First-principles data

When AlSb (F-43m) (+0.8% biaxial strain in the (110) plane) is calculated with DFT-PBEsol, the calculated lowest direct band-gap energy E_dir is 1.295 eV. Experiment gives unstrained AlSb (F-43m) a smallest direct gap of 2.3 eV (300 K).
When HgZn3S4 (P-43m) is calculated with DFT-HSE06, the lowest optical phonon frequency at Γ (imaginary shown as negative) is 52.50 cm^-1.
When AgCuSb (F-43m) is calculated with DFT-r2SCAN, the cell volume per atom is 19 A^3/atom.
When CdS7Zn6 (R3m) (+5.4% shear strain between [11-20] and [0001]) is calculated with DFT-PBEsol (remark: without LO-TO splitting), the highest phonon wavenumber at q = 0 (without LO–TO splitting) is 344 cm^-1.
When Ag2Ca2F2SeTe (P4mm) is calculated with DFT-HSE06, the cell volume per atom is 20 A^3/atom.
When YHf2B6 (P6/mmm) (on the lattice of ScHf2B6) is calculated with DFT-HSE06, the near-Fermi-level density of states (DOS, window half-width ≈ 0.2 eV) is 0.121 states/eV per atom.
We ran DFT-HSE06 on Ba2YTaO6 (barium yttrium tantalate) (C2/m) (remark: doubtful) and found that its hole eff. mass (directional harmonic avg.) is 1.929 m0.
We ran DFT-PBEsol on Cu3Au-type MnPt3 (+1% biaxial strain in the (111) plane) and found that its net spin moment is 1.1 μB per atom. Measurements on unstrained MnPt3 (Pm-3m) find a saturation moment per atom of 1.01 μB.
When GePtY (P63mc) is calculated with DFT-HSE06 (remark: doubtful), the cell volume per atom is 20 A^3/atom.
When Al4P3ScSe3 (Pmm2) is calculated with MACE-MPA-0 (machine-learned potential), the bulk elastic modulus is 51 GPa.
When Ba2CrO6Sb (Fm-3m) (+1.5% biaxial strain in the (111) plane) is calculated with DFT-PBEsol, the net spin moment is 0.3 μB per atom.
When B3N2As (P3m1) (at 2 GPa) is calculated with DFT-r2SCAN, the ρλ product along [001] is 51.50 10⁻¹⁶ Ω m².